ReI3 (P21/m): theory against experiment

Volume. Calculations give 36.64 Å³/atom with r2SCAN+rVV10. Measurements give 35.92 Å³/atom (diffraction).